Computed values

At the r2SCAN meta-GGA level, Li₂B₂S₅ (space group Fmm2) shows a mean atomic volume of 20 Å³/atom. In experiments on Li2B2S5 (Cmcm), the volume is 19.45 Å³/atom (diffraction).

At the r2SCAN meta-GGA level, NbAu2Zn (space group Fm-3m) shows an E_f of -0.1 eV/atom.

According to r2SCAN+U, NiMn₂PtO₆ (space group Cmmm) has a compression modulus of 191 GPa.

According to vdW-DF-cx, Pb2TiO4 (space group Imm2) has a magnetization M of 0.0 μ_B/atom.